wurtzite AlP (space group P63mc) by GW (G0W0 from PBE) → calculated minimum vertical band gap 3.292 eV [experiment: AlP (F-43m): smallest direct gap = 3.62 eV]
Ba3Ti2SnO9 (space group P4/mmm), under biaxial strain of +2.4% in the (100) plane by DFT (r2SCAN) → calculated minimum vertical band gap 2.294 eV
MgZn5S4Te2 (space group P3m1) by GLLB-SC → calculated minimum vertical band gap 0.922 eV
ordered Hf0.5Zr0.5O2 (space group P21), under biaxial strain of -1.6% in the (100) plane by revPBE → calculated minimum vertical band gap 3.744 eV
tin(II) bromide (space group Pnma), under biaxial strain of -2.4% in the (001) plane by rev-vdW-DF2 → calculated minimum vertical band gap 2.343 eV [experiment: unstrained SnBr2 (Pnma): band gap = 3.5 eV (single crystal, 300 K, optical absorption)]
PbGeCO6 (space group P2), under 2.5 GPa pressure by rev-vdW-DF2 → calculated minimum vertical band gap 1.136 eV
Cd2ZnS2Se (space group P3m1), +2.25% biaxial (0001) strain at constant perpendicular cell length by HSE06@PBE → calculated minimum vertical band gap 1.567 eV
defect chalcopyrite CdGa2S4 (space group I-4) by HSE06@PBE → calculated minimum vertical band gap 3.063 eV [experiment: smallest direct gap = 3.25 eV (thiogallate, 300 K, forbidden transition, optical)]
Tl2ZnZrS4 (space group C2/m), under biaxial strain of +1% in the (001) plane by HSE06@PBE → calculated minimum vertical band gap 2.051 eV
ordered Zr0.5Hf0.5Se2 (space group P-4m2), under 0.5 GPa pressure by DFT (r2SCAN) → calculated minimum vertical band gap 0.725 eV
SnBiSbSe4 (space group R3m) by rev-vdW-DF2 (remark: doubtful: the gap is so narrow that the bands may be crossed or inverted) → calculated minimum vertical band gap 0.157 eV
MgSiN2 (space group P3m1) by GW (G0W0 from PBE) → calculated minimum vertical band gap 2.808 eV [experiment: MgSiN2 (Pna21): smallest direct gap = 6.35 eV (film, optical transmittance)]
CaGaSiH (space group P3m1), at the lattice parameters of CaGaGeH by hybrid DFT (HSE06) → calculated minimum vertical band gap 1.856 eV
Pb2HfTiO6 (space group R3m) by GW (G0W0 from PBE) (remark: doubtful: differences from other cells or methods may come from unequal k-meshes, smearings or other settings) → calculated minimum vertical band gap 3.852 eV
TiSnS4 (space group P-3m1), -0.8% biaxial strain in the (0001) plane by AM05 → calculated minimum vertical band gap 0.515 eV
WSeTe (space group P-6m2) by rev-vdW-DF2 → calculated minimum vertical band gap 0.503 eV
LuBi2O4Cl (space group P4/mmm) by HSE06@PBE → calculated minimum vertical band gap 2.877 eV
cubic lead titanate by RPBE → calculated minimum vertical band gap 1.659 eV
spinel CdIn2O4 (space group Fd-3m) by DFT-PBEsol → calculated minimum vertical band gap 1.036 eV
W4Se5Te3 (space group P3m1) by RPBE → calculated minimum vertical band gap 0.926 eV
ordered In0.4Ga0.6P (space group C2), at the lattice parameters of In2Ga3As5 by DFT-PBEsol (remark: doubtful: the gap is so narrow that the bands may be crossed or inverted) → calculated minimum vertical band gap 0.134 eV [experiment: In0.4Ga0.6P (alloy, F-43m): band gap = 1.85 eV (approximate; 30-35 nm film made by In ion implantation of GaP(111) and annealing)]
PbIn2Te4, 2D form by hybrid DFT (HSE06) → calculated minimum vertical band gap 1.044 eV
LaNbSe4 (space group I41/a), -3% biaxial (001) strain at constant perpendicular cell length by HSE06@PBE → calculated minimum vertical band gap 1.729 eV
K4ZnP2 (space group R-3m), [0001]–[1-100] shear strain: +3% by SCAN → calculated minimum vertical band gap 1.398 eV
ordered Cd0.5Zn0.5S0.5Se0.5 (space group P3m1), under uniaxial strain of -0.8% in the [0001] direction by DFT (LDA) → calculated minimum vertical band gap 0.529 eV [experiment: Cd0.5Zn0.5S0.5Se0.5 (wurtzite, P63mc): band gap = 2.43 eV (film, 300 K, optical transmission)]
ordered Ge2.5Si0.5N4 (space group F-43m), under biaxial strain of -1% in the (001) plane by DFT-PBE → calculated minimum vertical band gap 1.850 eV
zirconium tetrabromide (space group P2/c), under biaxial strain of -1.5% in the (001) plane by rev-vdW-DF2 → calculated minimum vertical band gap 2.695 eV
h-BN-type magnesium oxide, under 4 GPa pressure by GW (G0W0 from PBE) → calculated minimum vertical band gap 5.977 eV [experiment: MgO (Fm-3m) at ambient pressure: band gap = 7.8 eV]
Li2Cu2NCl (space group Immm), +1.5% biaxial (010) strain at constant perpendicular cell length by DFT-PBEsol → calculated minimum vertical band gap 1.760 eV
Li3SrGaTe4 (space group P-43m) by GW (G0W0 from PBE) → calculated minimum vertical band gap 1.833 eV
LaNbO4 (space group I41/a) by hybrid DFT (HSE06) → calculated minimum vertical band gap 5.780 eV [experiment: LaNbO4 (monoclinic fergusonite, C2/c): band gap = 4.35 eV (powder, UV-vis diffuse reflectance)]
Ta2O5 (space group Cmmm) by mBJ → calculated minimum vertical band gap 4.078 eV [experiment: Ta2O5 (Amm2): band gap = 4.0 eV (powder, diffuse reflectance)]